formula	space group	case	functional	remark	result	experimental value
trigonal ScGaO3	P3m1	-	MACE-MPA-0 (machine-learned potential)	doubtful: the cell is unstable against strain in DFT	elastic constant C11 179.0 GPa; elastic constant C12 213.1 GPa; elastic constant C13 33.88 GPa; elastic constant C33 40.71 GPa; elastic constant C44 31.42 GPa	-
Pb3CdO4	-	freestanding sheet	GLLB-SC	-	calculated smallest direct gap 3.368 eV	-
trigonal Al3SbAs2	P3m1	-	PBE+D2	-	CBM effective mass 0.33 mₑ	-
otavite (CdCO3)	-	-	GGA-PBE	-	cell volume per atom 12.1 A^3/atom	volume = 11.39 Å³/atom (diffraction)
Al4SbAs3	P-43m	-	LDA (VWN)	-	harmonic mean of the directional hole effective masses 0.173 mₑ	-
trigonal ZrCaO3	P3m1	-	LDA	without LO-TO splitting	highest optical phonon frequency at Γ 630 cm⁻¹	-
cubic FeCu6GeS8	F-43m	(001) biaxial strain, ε = -2.4%	GGA-PBE	-	magnetization M 0.16 μ_B/atom	-
hexagonal MoTiSe2Te2	P-6m2	(0001) biaxial strain, ε = +1.6%	LAK	-	D(E) averaged from about 0.2 eV below to about 0.2 eV above E_F 0.303 states/eV per atom	-
HfAsI	P3m1	-	PBE+D3(BJ)	-	harmonic mean of the directional hole effective masses 1.132 mₑ; Voigt–Reuss–Hill shear modulus 23.77 GPa; VRH-averaged elastic modulus E 57.21 GPa; elastic constant C11 92.03 GPa; elastic constant C12 19.76 GPa	-
orthorhombic AlInZnO4	Imma	-	PET-OMat-S (machine-learned potential)	-	cell volume per atom 11.5 A^3/atom	-
calcite-type ScBO3	R-3c	-	GGA-PBEsol	-	static dielectric constant κ 14.4	-
monoclinic NiPtTi2Si4	Pm	+1.6% (001) biaxial strain, out-of-plane dimension fixed	PW91	-	D(E) averaged from about 0.2 eV below to about 0.2 eV above E_F 0.403 states/eV per atom	-
monoclinic B5N2Sb2As	C2	-	r²SCAN	-	calculated smallest direct gap 1.165 eV	-
Pb2TiHfO6	P4/mmm	at 8 GPa	LDA+U	-	harmonic mean of the directional hole effective masses 0.413 mₑ	-
PbTiO3	Amm2	on the lattice of PbZrO3	CHGNet 0.3.0 (machine-learned potential)	-	frequency of the lowest Γ-point optical mode (negative values denote imaginary frequencies) -232.9 cm⁻¹	-
TiV2NbO8	Pm	-	r²SCAN	-	D(E) averaged from about 0.4 eV below to about 0.4 eV above E_F 0.238 states/eV per atom; spin polarization near E_F 75.38 %; maximum spin magnetic moment on a single atom 1.431 μB	-
trigonal B6PSb5	P3m1	-	GGA-PBE	-	CBM effective mass 0.36 mₑ	-
tetragonal ordered W0.75Mo0.25O3	I4mm	(001) biaxial strain, ε = -3%	GGA-PBEsol	-	lattice strain perpendicular to the (001) planes 3.741 %	-
spinel Cr2CdSe4	-	-	GGA-PBEsol	-	unit-cell parameter a 10.69 angstrom; density 5.795 g/cm^3; mean NN distance 2.529 angstrom	a = 10.721 Å (spinel), density = 5.702 g/cm³ (spinel, X-ray density)
rhombohedral ordered Ga0.4Al0.6As	R3m	(10-10) biaxial strain, ε = -4.5%	LDA	-	harmonic mean of the directional hole effective masses 0.146 mₑ	-
ZnPbTe2	-	freestanding sheet, in-plane strain: +1%, biaxial	GGA-PBE	-	mean NN distance 2.822 angstrom; separation of the outermost nuclei along the surface normal 5.203 angstrom; minimum first-shell distance around Te 2.623 angstrom; largest Te–ligand distance in the first coordination shell 3.028 angstrom	-
monoclinic ordered In0.25Al0.75P	Pm	under an applied pressure of 1 GPa	GGA-PBEsol	-	unit-cell parameter a 6.431 angstrom; unit-cell edge length b 3.913 angstrom; c-axis lattice parameter 6.778 angstrom; density 3.112 g/cm^3; mean NN distance 2.373 angstrom; minimum first-shell distance around P 2.328 angstrom	-
CdZnGe4O10	Amm2	-	r²SCAN	doubtful	harmonic mean of the directional hole effective masses 1.306 mₑ	-
Li3Fe3NbO8	R-3m	-	PBE+U	-	magnetization M 0.93 μ_B/atom	-